HgSnCO (R3m) / DFT-PBE / V/N 17.2 Å³ per atom
CsSbO2 (C2/c) / BLYP+D3 (remark: doubtful: it relaxed to a cell whose proportions differ from the given one's by over 8%) / V/N 25.7 Å³ per atom
Ba2CaPbGe4O12 (I4/mmm) / MACE-MPA-0 (machine-learned potential) / V/N 12.0 Å³ per atom
Zr12MnNiTe4 (zirconium manganese nickel telluride) (P-62m) / DFT (r2SCAN) / V/N 21.2 Å³ per atom
ordered ZnS0.5Se0.5 (Pmc2_1) / DFT-PBEsol / V/N 20.8 Å³ per atom
ordered Hf0.4Zr0.6N (Immm) / DFT-PBEsol / V/N 11.6 Å³ per atom
orthorhombic copper germanium selenide / DFT (r2SCAN) / V/N 21.6 Å³ per atom [expt.: Cu2GeSe3 (Cc): volume 21.48 Å³/atom (293 K, diffraction)]
ordered Zn0.5Cd0.5O (P-4m2) / DFT-PBE / V/N 14.5 Å³ per atom
HfTeF2 (P4/mmm) / DFT-PBE / V/N 23.7 Å³ per atom
In6P2As3Sb (Cm) / DFT (r2SCAN) / V/N 28.6 Å³ per atom
ordered Cd0.5Zn0.5Cl2 (C2/m) / PBE+D3(BJ) / V/N 23.2 Å³ per atom
MnBi2Te4 (manganese bismuth telluride) (R-3m) / PBE+D3(BJ) / V/N 30.5 Å³ per atom [expt.: volume 31.69 Å³/atom (diffraction)]
Sc2AlInN4 (scandium aluminum indium nitride) (Cmmm) / SevenNet-l3i5 (machine-learned potential) / V/N 11.1 Å³ per atom
MgCdZnS3 (magnesium cadmium zinc sulfide) (Cmc2_1) / DFT-PBE / V/N 23.1 Å³ per atom
ordered CdTe0.75Se0.25 (P-43m) / bond-order (force field) / V/N 32.3 Å³ per atom
TaN (P-62m) / DFT-PBE / V/N 11.5 Å³ per atom [expt.: volume 11.34 Å³/atom (diffraction)]
intermetallic W4Ag (Fmmm) / PET-OMat-S (machine-learned potential) / V/N 16.4 Å³ per atom
WN (tungsten mononitride) (P6_3mc) / MACE-MPA-0 (machine-learned potential) / V/N 12.0 Å³ per atom [expt.: WN (P-6m2): volume 10.23 Å³/atom (diffraction)]
CdCuAl4O8 (cadmium copper aluminum oxide) (F-43m) / DFT-PBE / V/N 10.3 Å³ per atom
Ag6SiSb (Pmm2) / DFT-PBEsol / V/N 17.4 Å³ per atom
HfSnSiGeO8 (I-4) / MACE-MPA-0 (machine-learned potential) / V/N 10.3 Å³ per atom
V2CSi (R-3m) / PET-OMAD-S (machine-learned potential) / V/N 11.2 Å³ per atom
2H-copper aluminum dioxide / DFT-PBEsol / V/N 10.0 Å³ per atom [expt.: volume 9.99 Å³/atom (diffraction)]
GaAlPSb (R3m) / PET-OMat-S (machine-learned potential) / V/N 25.5 Å³ per atom